Calculated properties

- BaCuFTe (space group No. 129): r2SCAN-L enthalpy of formation -2.1 eV per atom
- K3SbS4 (potassium tetrathioantimonate) (space group No. 36): PBE enthalpy of formation -0.9 eV per atom
- B20 cobalt monosilicide (space group No. 198): rev-vdW-DF2 K_0 222 GPa [lab value: bulk modulus 207 GPa]
- LaOBr (lanthanum oxide bromide) (space group No. 129): PBE (remark: it relaxed far from the starting structure) average volume per atom 25 Å³ per atom [lab value: volume 21.31 Å³/atom (diffraction)]
- GaNTi2 (space group No. 194): MS2 cell length a 2.987 Å, c-axis length 13.247 Å [lab value: a = 3.003 Å (hexagonal)]
- pyrite-type nickel diselenide: BEEF-vdW spin moment at the Ni site 0.00 Bohr magnetons
- monoclinic lithium zirconium oxide: r2SCAN+D4 enthalpy of formation -3.0 eV per atom [lab value: formation enthalpy -3.069 eV/atom (298.15 K, isoperibol solution calorimetry)]
- zinc-blende ZnS (space group No. 216): LAK cell length a 5.455 Å [lab value: a = 5.41 Å (quoted from Landolt-Börnstein)]
- CoLi3MnNiO6 (space group No. 5): LDA enthalpy of formation -1.8 eV per atom
- pyrophanite (manganese metatitanate): HSE06 average volume per atom 11 Å³ per atom [lab value: volume 10.89 Å³/atom (diffraction)]
- AlB2-type vanadium diboride: HSEsol cell length a 2.965 Å, c-axis length 2.955 Å [lab value: a = 2.99, c = 3.054 Å (polycrystal, X-ray diffraction)]
- PRe2 (space group No. 62): r2SCAN+rVV10 elastic modulus C33 538 GPa, elastic modulus C44 228 GPa, elastic modulus C66 192 GPa
- rutile TiO2 (space group P42/mnm): RPBE (remark: of the electrons alone, at long wavelengths) optical index n 2.79, Δn 0.304 [lab value: refractive index 2.6 (rutile, single crystal, at 1000 nm), size of the birefringence 0.285 (rutile)]
- Cr7C3 (space group Pnma): r2SCAN+rVV10 cohesive energy 4.90 eV per atom [lab value: Cr7C3 (trigonal, P31c): cohesive energy 5.35 eV per atom (atomization energy from thermochemical data at 298 K)]
- BLiO3Sr (space group No. 14), on the r2SCAN structure: HSE06 with spin-orbit coupling computed band gap E_g 6.2 eV [lab value: BLiO3Sr (P21/c): optical gap 5.81 eV (powder, sol-gel phosphor host, Gd-doped samples studied, diffuse reflectance)]
- pyrochlore yttrium dititanate: vdW-DF3-opt2 enthalpy of formation -3.6 eV per atom [lab value: formation enthalpy -3870 kJ/mol (powder, 298.15 K, oxide melt solution calorimetry)]